Simulation summary

We ran PBEsol on the (11-20) facet of AlBSb₂ [R3m, no. 160] (6.0 Å thick film) and found that its work function Φ is 4.1 eV. When the neutral Al vacancy (site 3 of 3) in InGa₂Al₃N₆ [Cm, no. 8] (36-atom supercell) is calculated with r2SCAN, the net spin magnetisation per cell is 3 Bohr magnetons and the highest spin magnetic moment among all atomic sites is 0.537 Bohr magnetons. When the (010) surface of beta-Ga2Se3 [Cc] (18.0 Å film) is calculated with PET-OMAD-S (machine-learned potential), the E_surf is 0.4 J m⁻². When Mo substituting for Hf in HfZrCN [R3m] (1 in 7) is calculated with PBE, the substitution energy is 2.4 eV. We ran HSE06@PBE on substitutional W on the Mo site in 2H-molybdenum diselenide (1 out of 8) and found that its computed largest gap near EF is 1.280 eV and its computed energy gap between occupied and unoccupied states is 1.280 eV. When undoped MoSe2 (P63/mmc) is measured, the band gap is 1.1 eV (indirect). We ran MACE-MPA-0 (machine-learned potential) on Ni6As2P [P-6] and found that its incompressibility is 159 GPa. We ran PBEsol on In6WO12 [R-3] and found that its average volume per atom is 12 Å3/atom. When it is measured, the volume is 12.19 Å³/atom (diffraction). We ran LAK on Hf₂Ti₃N₅ [C2/m, no. 12] and found that its density of electronic states g(E) within roughly 0.4 eV on either side of the Fermi level is 0.379 states/eV per atom. When the (101) facet of PdPb₂ [I4/mcm, no. 140] (11.3 Å thick film) is calculated with r2SCAN+SOC (remark: doubtful: it includes the strain energy of another functional's geometry), the E_surf is 0.5 J m⁻². When B1 lithium chloride is calculated with PBE, the average volume per atom is 17 Å3/atom. Experiment gives LiCl (Fm-3m) a volume of 17.00 Å³/atom (diffraction). We ran PBE on a neutral N vacancy (next to 1 In and 5 Sc) in Sc2InN3 [I4/mmm] (30-atom cell) (remark: doubtful) and found that its net spin magnetisation per cell is 0.103 Bohr magnetons and its highest spin magnetic moment among all atomic sites is 0.016 Bohr magnetons. We ran PBEsol on Sc₃InAlN₅ [I4mm, no. 107] and found that its average volume per atom is 11 Å3/atom. We ran WC on titanium nitride (TiN) and found that its density of electronic states g(E) within roughly 0.4 eV on either side of the Fermi level is 0.391 states/eV per atom. When the (100) surface of SnGeO4 [Cmmm] (12.9 Å film) is calculated with HSE06@PBE, the computed bandgap is 2.3 eV. When a (110)-oriented slab of SrMgScCd (around 8 angstroms thick, outermost strontium swapped out for barium) is calculated with PBE, the work function Φ is 2.8 eV. We ran r2SCAN on a two-dimensional structure of Nb₂STe₃ and found that its density of electronic states g(E) within roughly 0.4 eV on either side of the Fermi level is 0.598 states/eV per atom. We ran PBEsol on the (110) facet of coloradoite (mercury telluride) (6.9 Å thick film) and found that its avg. NN distance rNN is 2.774 Å, its extent of the slab's atomic coordinates along the surface normal is 4.980 Å and its shortest interatomic contact is 2.763 Å. When the (0001) facet of β-germanium nitride [P6₃/m, no. 176] (4.6 Å thick film) is calculated with PBE0@PBE, the computed bandgap is 2.3 eV. We ran HSE06@PBE on the (010) surface of Ge2SiN4 [P21/m] (7.6 Å film) and found that its ionisation energy is 6.7 eV. We ran PBEsol on the neutral As vacancy in Hf₃As₂S₃ [P-62m, no. 189] (24-atom supercell) and found that its density of electronic states g(E) within roughly 0.4 eV on either side of the Fermi level is 0.230 states/eV per atom. We ran PBEsol on IrNiGaBi [Pmn21] and found that its average volume per atom is 18 Å3/atom. When the (100) surface of Ag3PS4 [Pmn21] (11.3 Å film) is calculated with PBE+D3(BJ) (remark: doubtful: it includes the strain energy of another functional's geometry), the E_surf is 0.5 J m⁻². We ran PBEsol on the (100) surface of PtNiSi2 [Pmn21] (14.0 Å film) and found that its density of electronic states g(E) within roughly 0.2 eV on either side of the Fermi level is 0.349 states/eV per atom. We ran PBEsol on silver chloride (AgCl) [R-3m, no. 166] (+2.4% biaxial strain in the (111) plane) and found that its a is 3.942 Å and its c-axis lattice parameter is 9.049 Å. When GeBiSbTe₄ [R3m, no. 160] is calculated with rev-vdW-DF2, the me* is 0.09 m₀. When the (101) facet of platinum(II) sulfide (PtS) [P4₂/mmc, no. 131] (9.0 Å thick film) is calculated with PBEsol, the avg. NN distance rNN is 2.261 Å, the extent of the slab's atomic coordinates along the surface normal is 7.387 Å and the shortest interatomic contact is 2.221 Å. When the (001) facet of TiVSi₄ [P2/c, no. 13] (11.5 Å thick film) is calculated with rev-vdW-DF2, the work function Φ is 4.9 eV. When Al₄AsP₃ [P-43m, no. 215] is calculated with RPBE, the me* is 0.31 m₀. We ran PBE+D3(BJ) on Ga₃AlAs₄ [Cm, no. 8] and found that its computed Eg (direct) is 0.542 eV. Experimentally, Ga0.75Al0.25As (alloy, F-43m) has a band gap of 1.81 eV (film, 300 K, direct, reflectivity). When the neutral Hf vacancy in a sheet of hafnium diselenide (HfSe₂) (36-atom supercell) is calculated with PBEsol, the thickness d from the bottommost to the topmost atom is 3.177 Å, the average outward breathing displacement of the defect's nearest neighbours is -0.013 Å and the maximum host-atom displacement is 0.082 Å. We ran LDA+U on a sheet of CdCl2-type CoCl2 [R-3m] (3 layers) and found that its ionisation energy is 7.0 eV. We ran PBEsol on Y₃ScB₈ [P6/mmm, no. 191] and found that its average volume per atom is 11 Å3/atom.